First-principles data

MACE-MPA-0 (machine-learned potential) run on L12 HfPt3 finished: volume = 16.3 Å^3/atom; vs measured: HfPt3 (P63/mmc): volume 15.83 Å³/atom (diffraction)